First-principles data

Ge₅Si₆Sn (space group P1, No. 1); mBEEF; calculated band-gap energy 0.6 eV
disilicon tritelluride (Si₂Te₃) (space group P3̄1m, No. 162); LDA (VWN); calculated band-gap energy 0.0 eV [experiment: Si2Te3 (hexagonal, P-31c): band gap 1.89 eV]
Sr3HfRu2O9 (space group P-3m1); PBEsol; calculated band-gap energy 0.0 eV
FePtSc₂ (space group P4/mmm, No. 123), (110) slab, 9.0 Å film; PBEsol; calculated band-gap energy 0.0 eV
C₃NbTa₂W (space group R3m, No. 160), (112̄0) slab, 7.7 Å film; HSE06; calculated band-gap energy 0.0 eV
I₂RbTl (space group R3m, No. 160), (112̄0) slab, 14.7 Å film; HISS; calculated band-gap energy 3.9 eV
Mo2SeS3 (space group Pm), sheet, 2 layers; HSE06+D3; calculated band-gap energy 1.7 eV [experiment: Mo2SeS3 (alloy, P63/mmc): optical gap 1.79 eV (1 layer, photoluminescence)]
PdRh₂ (space group I4/mmm, No. 139), (100) slab, 5.4 Å film; SOGGA; calculated band-gap energy 0.0 eV
AlCoCuIr (space group F4̄3m, No. 216), (110) slab, 6.2 Å film; HSE06; calculated band-gap energy 0.0 eV
gallium monochloride (GaCl) (space group C2/m, No. 12), atomically thin sheet, 4 layers; LDA; calculated band-gap energy 0.4 eV
MoN₃Y (space group P2₁/m, No. 11), (110) slab, 11.9 Å film; HISS+SOC; calculated band-gap energy 2.9 eV
BaGe₂Mn₂ (space group I4/mmm, No. 139), (101) slab, 7.7 Å film; HSE06; calculated band-gap energy 0.0 eV
HgGeSb2 (space group I-42d), (110) surface, 6.7 Å film; r2SCAN; calculated band-gap energy 0.0 eV
Mo₅Nb₆Pt (space group Immm, No. 71); r2SCAN; calculated band-gap energy 0.0 eV
NRhZr₃ (space group Cmcm, No. 63), (110) slab, 6.2 Å film; HSE06; calculated band-gap energy 0.0 eV
Al₃Sc₅ (space group I4/mmm, No. 139), (100) slab, 10.9 Å film; PBEsol; calculated band-gap energy 0.0 eV
Mg₅Zr₄, (101) thin film, about 8 Å thick ({103} on the underlying tetragonal axes), with In for the outermost Mg; PBEsol; calculated band-gap energy 0.0 eV
CdO₃Zn₂ (space group Cc, No. 9), (010) slab, 10.1 Å film; HSE06; calculated band-gap energy 2.1 eV
Rb2CdF2Cl2, (100) film, about 9 Å thick (on the ordered crystal's own axes); HSE06; calculated band-gap energy 5.3 eV
CaAuBiSe3 (space group P21/m), (010) surface, 4.0 Å film; GW (G0W0@PBEsol); calculated band-gap energy 2.6 eV
Ag₂Cu (space group P4/nmm, No. 129), (101) slab, 8.2 Å film; HISS; calculated band-gap energy 0.0 eV
HgSe₆Sn₅ (space group C2/m, No. 12), (010) slab, 12.5 Å film; r2SCAN (remark: doubtful); calculated band-gap energy 0.5 eV
Fe2P2O7 (space group C2/m); PBEsol; calculated band-gap energy 0.3 eV
Cr3OsS4 (space group P-1); LDA; calculated band-gap energy 0.0 eV
Ga₅MoSc₂ (space group I4mm, No. 107), (100) slab, 12.3 Å film; HSE06; calculated band-gap energy 0.0 eV
Al₂Ta₃ (space group P4/mbm, No. 127), (100) slab, 17.3 Å film; HSE06; calculated band-gap energy 0.0 eV
HfTi2C3 (space group I4/mmm), (110) surface, 13.3 Å film; HSE06; calculated band-gap energy 0.0 eV
ScHf2Zn9 (space group C2/m), (100) surface, 8.4 Å film; r2SCAN+SOC; calculated band-gap energy 0.0 eV
BaAgZn2 (space group R3m); HSE06; calculated band-gap energy 0.0 eV
Na2ThF6 (space group P321); r2SCAN; calculated band-gap energy 7.3 eV
AsBi₂Te (space group R3̄m, No. 166), (101̄0) slab, 5.2 Å film; LDA; calculated band-gap energy 0.0 eV
HfIr₃MoTi₃ (space group C2/c, No. 15); r2SCAN; calculated band-gap energy 0.0 eV